DFT-r2SCAN gives orthorhombic Cs₂MnS₂ in Ibam a ρ of 3.820 g/cm³, an average nearest-neighbor distance of 2.898 Å, a unit-cell edge length a of 7.364 Å, a lattice constant b of 13.95 Å, a lattice parameter c of 6.516 Å and a ⟨dNN⟩ (S site, 2-fold coordination) of 2.457 Å. As measured, Cs2MnS2 (Ibam) has a = 7.589, b = 13.781, c = 6.414 Å (diffraction, on the paper's own axes).

DFT-PBE predicts that calcite-type sodium nitrate (remark: without LO-TO splitting) has a top zone-centre optical mode of 1368 cm^-1. In experiments on NaNO3 (R-3c), the highest zone-centre phonon is 1384 cm⁻¹ (powder, film, micro-Raman).